Simulation summary

Calculations on SrSnO3 (#221) (constrained to the SrTiO3 lattice) with DFT (PBEsol) yield a Poisson's ratio (Hill average) of 0.297, a longitudinal speed of sound in a polycrystal of 7.882 km/s, a transverse speed of sound in a polycrystal of 4.233 km/s and an elastic Debye temperature of 617.6 K. With DFT (PBEsol), we obtain for Au3Ga (#221) a Poisson's ratio (Hill average) of 0.461 and a longitudinal speed of sound in a polycrystal of 3.157 km/s. Calculations on PbTiO3 (#221) (under an applied pressure of 20 GPa) with r2SCAN meta-GGA yield a Poisson's ratio (Hill average) of 0.294, a longitudinal speed of sound in a polycrystal of 7.094 km/s, a transverse speed of sound in a polycrystal of 3.830 km/s and an elastic Debye temperature of 569.1 K. As measured, PbTiO3 (tetragonal perovskite, P4mm) at ambient pressure has a Poisson's ratio of 0.2. As measured, PbTiO3 (P4mm) at ambient pressure has a Debye temperature of 337 K (polycrystal, calorimetric, specific heat). With DFT (PBEsol), we obtain for RhCoAl2 (#12) (remark: not the ground state) a Poisson's ratio (Hill average) of 0.315, a longitudinal speed of sound in a polycrystal of 6.159 km/s, a transverse speed of sound in a polycrystal of 3.199 km/s and an elastic Debye temperature of 454.5 K. Calculations on FeCoAl2 (#225) with DFT (PBE) yield a Poisson's ratio (Hill average) of 0.229, a longitudinal speed of sound in a polycrystal of 7.523 km/s, a transverse speed of sound in a polycrystal of 4.460 km/s and an elastic Debye temperature of 648.0 K. With DFT (PBEsol), we obtain for CsCl-type PdCu a Poisson's ratio (Hill average) of 0.370. Calculations on cubic perovskite BaZrO3 (input structure: Amm2 (No. 38)) with MACE-MPA-0 (machine-learned potential) yield a Poisson's ratio (Hill average) of 0.260, a longitudinal speed of sound in a polycrystal of 6.654 km/s, a transverse speed of sound in a polycrystal of 3.789 km/s and an elastic Debye temperature of 503.7 K. In experiments on it, the Poisson's ratio is 0.31 and the Debye temperature is 544 K (from elastic constants, ultrasonic pulse echo). With DFT (PBEsol), we obtain for cubic Laves phase LuAl2 a Poisson's ratio (Hill average) of 0.199, a longitudinal speed of sound in a polycrystal of 5.157 km/s, a transverse speed of sound in a polycrystal of 3.160 km/s and an elastic Debye temperature of 390.3 K. In the lab, it shows a Debye temperature of 269 K (MgCu2 type, from Bloch-Grüneisen fit to resistivity, Bloch-Grüneisen resistivity fit). Calculations on cubic CsPbBr3 (#221) with DFT (PBE) yield a Poisson's ratio (Hill average) of 0.312, a longitudinal speed of sound in a polycrystal of 2.570 km/s, a transverse speed of sound in a polycrystal of 1.343 km/s and an elastic Debye temperature of 127.3 K. With DFT (PBEsol), we obtain for half-Heusler LuNiSb a Poisson's ratio (Hill average) of 0.240, a longitudinal speed of sound in a polycrystal of 4.467 km/s, a transverse speed of sound in a polycrystal of 2.614 km/s and an elastic Debye temperature of 319.9 K. In the lab, it shows a longitudinal speed of sound of 4.5 km/s (polycrystal, 295 K, ultrasonic pulse measurement) and a transverse speed of sound of 2.585 km/s (polycrystal, 295 K, ultrasonic pulse measurement). With WC, we obtain for GeTiO3 (#221) a Poisson's ratio (Hill average) of 0.305, a longitudinal speed of sound in a polycrystal of 8.006 km/s, a transverse speed of sound in a polycrystal of 4.241 km/s and an elastic Debye temperature of 627.9 K. With DFT (PBE), we obtain for TiNbRu2 (Fm-3m) a Poisson's ratio (Hill average) of 0.363, a longitudinal speed of sound in a polycrystal of 5.828 km/s, a transverse speed of sound in a polycrystal of 2.700 km/s and an elastic Debye temperature of 364.7 K. Calculations on CaNb2O6 (#225) with r2SCAN meta-GGA yield a Poisson's ratio (Hill average) of 0.285, a longitudinal speed of sound in a polycrystal of 8.948 km/s, a transverse speed of sound in a polycrystal of 4.910 km/s and an elastic Debye temperature of 677.4 K. With DFT (PBEsol), we obtain for Ba2AlTaO6 (#225) a Poisson's ratio (Hill average) of 0.251, a longitudinal speed of sound in a polycrystal of 6.421 km/s, a transverse speed of sound in a polycrystal of 3.703 km/s and an elastic Debye temperature of 527.1 K. With r2SCAN+SOC, we obtain for Sn3As4 (#215) a Poisson's ratio (Hill average) of 0.253, a longitudinal speed of sound in a polycrystal of 3.712 km/s, a transverse speed of sound in a polycrystal of 2.134 km/s and an elastic Debye temperature of 232.1 K. With DFT (PBE), we obtain for Ag (Fm-3m) a Poisson's ratio (Hill average) of 0.359, a longitudinal speed of sound in a polycrystal of 3.608 km/s, a transverse speed of sound in a polycrystal of 1.690 km/s and an elastic Debye temperature of 217.0 K. In experiments on it, the Poisson's ratio is 0.38 (bulk), the longitudinal speed of sound is 3650 m/s (298 K), the transverse speed of sound is 1.61 km/s (isotropic) and the Debye temperature is 215 K (fcc, 298 K). Calculations on Li2InPb (#225) with DFT (PBEsol) yield a Poisson's ratio (Hill average) of 0.299, a longitudinal speed of sound in a polycrystal of 2.927 km/s, a transverse speed of sound in a polycrystal of 1.569 km/s and an elastic Debye temperature of 191.8 K. With DFT (PBE), we obtain for simple cubic As a Poisson's ratio (Hill average) of 0.297, a longitudinal speed of sound in a polycrystal of 4.611 km/s, a transverse speed of sound in a polycrystal of 2.476 km/s and an elastic Debye temperature of 301.0 K. In the lab, As (R-3m) shows a Debye temperature of 291 K. With DFT (PBEsol), we obtain for NaCl-type ScP a Poisson's ratio (Hill average) of 0.237, a longitudinal speed of sound in a polycrystal of 7.477 km/s, a transverse speed of sound in a polycrystal of 4.391 km/s and an elastic Debye temperature of 551.9 K. With DFT (PBEsol), we obtain for cubic NaMgF3 a Poisson's ratio (Hill average) of 0.251, a longitudinal speed of sound in a polycrystal of 6.813 km/s, a transverse speed of sound in a polycrystal of 3.930 km/s and an elastic Debye temperature of 568.0 K. With r2SCAN meta-GGA, we obtain for Ni7Ru (#225) (remark: doubtful) a Poisson's ratio (Hill average) of 0.300, a longitudinal speed of sound in a polycrystal of 6.093 km/s, a transverse speed of sound in a polycrystal of 3.256 km/s and an elastic Debye temperature of 485.4 K. Calculations on C15 SrPt2 with DFT (PBEsol) yield a Poisson's ratio (Hill average) of 0.310, a longitudinal speed of sound in a polycrystal of 3.986 km/s, a transverse speed of sound in a polycrystal of 2.090 km/s and an elastic Debye temperature of 258.8 K. With DFT (PBE), we obtain for diamond cubic Si a Poisson's ratio (Hill average) of 0.209, a Vickers hardness (empirical estimate) of 9.618 GPa, a longitudinal speed of sound in a polycrystal of 8.691 km/s, a transverse speed of sound in a polycrystal of 5.271 km/s and an elastic Debye temperature of 635.3 K. Measurements on it find a Poisson's ratio of 0.23 (polycrystal), a microindentation hardness of 11.28 GPa, a longitudinal speed of sound of 9.04 km/s, a transverse speed of sound of 5.34 km/s and a Debye temperature of 647 K (diamond, 0 K). With DFT (PBE), we obtain for antiperovskite La3AlC a Poisson's ratio (Hill average) of 0.243, a longitudinal speed of sound in a polycrystal of 4.373 km/s, a transverse speed of sound in a polycrystal of 2.549 km/s and an elastic Debye temperature of 276.6 K. With r2SCAN meta-GGA, we obtain for FeSi-type RuSi (P213) a Poisson's ratio (Hill average) of 0.284, a longitudinal speed of sound in a polycrystal of 6.745 km/s, a transverse speed of sound in a polycrystal of 3.703 km/s and an elastic Debye temperature of 521.7 K. With DFT (PBEsol), we obtain for LaB6 (#221) a Poisson's ratio (Hill average) of 0.201, a longitudinal speed of sound in a polycrystal of 8.658 km/s, a transverse speed of sound in a polycrystal of 5.295 km/s and an elastic Debye temperature of 806.2 K. As measured, LaB6 (Pm-3m) has a Poisson's ratio of 0.2 and a Debye temperature of 468 K (from resistivity below 300 K, all phonon modes considered). Calculations on ZnS2 (Pa-3) with DFT (PBE) yield a Poisson's ratio (Hill average) of 0.294, a longitudinal speed of sound in a polycrystal of 5.372 km/s, a transverse speed of sound in a polycrystal of 2.903 km/s and an elastic Debye temperature of 368.2 K. With DFT (PBEsol), we obtain for LiCa2ReO6 (#225) a Poisson's ratio (Hill average) of 0.273, a longitudinal speed of sound in a polycrystal of 5.884 km/s, a transverse speed of sound in a polycrystal of 3.287 km/s and an elastic Debye temperature of 488.1 K. Calculations on β-Tl with vdW-DF-cx yield a Poisson's ratio (Hill average) of 0.407, a longitudinal speed of sound in a polycrystal of 1.959 km/s, a transverse speed of sound in a polycrystal of 0.776 km/s and an elastic Debye temperature of 85.62 K. Experimentally, Tl (P63/mmc) has a transverse speed of sound of 480 m/s and a Debye temperature of 78.5 K (calorimetric, low-temperature limit). Experimentally, Tl (hcp, P63/mmc) has a longitudinal speed of sound of 1630 m/s. Experimentally, Tl (α-Tl, hcp, P63/mmc) has a Poisson's ratio of 0.45. With DFT (PBEsol), we obtain for ScN (#216) (constrained to the InN lattice) a Poisson's ratio (Hill average) of 0.299, a longitudinal speed of sound in a polycrystal of 7.287 km/s, a transverse speed of sound in a polycrystal of 3.899 km/s and an elastic Debye temperature of 520.0 K. Measurements on unstrained ScN (Fm-3m) find a Debye temperature of 721 K. With PBEsol+D3, we obtain for Cd4TeSe3 (#215) (constrained to the Hg4TeSe3 lattice) a Poisson's ratio (Hill average) of 0.390, a longitudinal speed of sound in a polycrystal of 3.396 km/s, a transverse speed of sound in a polycrystal of 1.444 km/s and an elastic Debye temperature of 157.3 K. With DFT (PBEsol), we obtain for half-Heusler ScPdSb a Poisson's ratio (Hill average) of 0.301, a longitudinal speed of sound in a polycrystal of 4.962 km/s, a transverse speed of sound in a polycrystal of 2.646 km/s and an elastic Debye temperature of 320.2 K.